Calculated properties

Ag₃K₃Sb₂ (space group R-3m); r2SCAN+D3(BJ); volume: 30.0 Å³ per atom
CuPt-ordered AsGa₂P; r²SCAN; volume: 21.5 Å³ per atom
CsH₂RbS₂ (space group Pm), +1.5% equibiaxial strain in (100); HISS; volume: 29.4 Å³ per atom
Li4AgCl5 (space group R3m); PET-OMat-S (machine-learned potential); volume: 22.2 Å³ per atom
NOP (space group Cc); HSE06; volume: 12.8 Å³ per atom
Mg₂Sc (space group Fd-3m); HSE06; volume: 23.4 Å³ per atom
Ba₃OSi (space group Imma); r²SCAN; volume: 30.9 Å³ per atom
NiAs-type NbS, under uniaxial strain of -1% in the [1-100] direction; r²SCAN; volume: 15.6 Å³ per atom [measured: unstrained NbS (P63/mmc): volume 15.42 Å³/atom (diffraction)]
Zn3STe2 (space group Imm2); r²SCAN; volume: 25.3 Å³ per atom
Pt₃Zn (space group P4/mmm); SevenNet-l3i5 (machine-learned potential); volume: 15.1 Å³ per atom [measured: Pt3Zn (Pm-3m): volume 14.75 Å³/atom (diffraction)]
Al₄CuRh (space group P3m1); PET-OMAD-S (machine-learned potential); volume: 14.6 Å³ per atom
Be₄SeTe₃ (space group Amm2); r2SCAN+D3(BJ)-ATM; volume: 21.9 Å³ per atom
Be₃HgS₂Te₂ (space group Cm); PBEsol; volume: 20.7 Å³ per atom
Be2HgZnTe4 (space group Pmm2); B1WC; volume: 26.1 Å³ per atom
Ir6Zn3ZrAl2 (space group Immm), +1.5% biaxial strain in the (100) plane; HISS; volume: 14.2 Å³ per atom
NaHgBiBr3Cl3 (space group P1); r²SCAN; volume: 33.1 Å³ per atom
YScSn2 (space group Amm2); HSE06; volume: 25.6 Å³ per atom
O₈Pb₆Si (space group F-43m); LDA; volume: 18.9 Å³ per atom
InLaTe₂ (space group R3m); PBEsol; volume: 35.8 Å³ per atom
La4Rh4PbSi3 (space group I4mm); HSE06; volume: 22.9 Å³ per atom
Ti3GaC (space group Pm-3m); SG4; volume: 14.0 Å³ per atom
YGaCO (space group R-3m); HSE06; volume: 13.6 Å³ per atom
Br₄Cs₂InNa (space group P2/m); HSE06; volume: 40.4 Å³ per atom
Al₄NSb₃ (space group I-42m), under uniaxial strain of +3% in the [110] direction; r²SCAN; volume: 23.2 Å³ per atom
AgAlGaRu (space group F-43m); HSE03; volume: 14.6 Å³ per atom
Pt₄Si (space group I4/m); PBEsol; volume: 14.9 Å³ per atom
Sb₃ScSe₄Te₂ (space group Cm); r2SCAN+D3(BJ); volume: 29.0 Å³ per atom
Ag₂CaGe₂ (space group I4/mmm), under uniaxial strain of +2% in the [110] direction; WC; volume: 20.4 Å³ per atom [measured: unstrained Ag2CaGe2 (I4/mmm): volume 20.49 Å³/atom (diffraction)]
Sc4GeO8 (space group C2/m); MACE-MPA-0+D3(BJ) (machine-learned potential); volume: 12.0 Å³ per atom
Cu₃Ni₃Sn₂ (space group Fmmm); PET-OMat-S (machine-learned potential); volume: 13.6 Å³ per atom
α-quartz GeO₂, -3% equibiaxial strain in (0001); PBEsol; volume: 13.0 Å³ per atom [measured: unstrained GeO2 (P3121): volume 13.54 Å³/atom (298 K, diffraction)]
CdMgS₅Zn₃ (space group R3m), -2% equibiaxial strain in (0001); PBEsol; volume: 20.3 Å³ per atom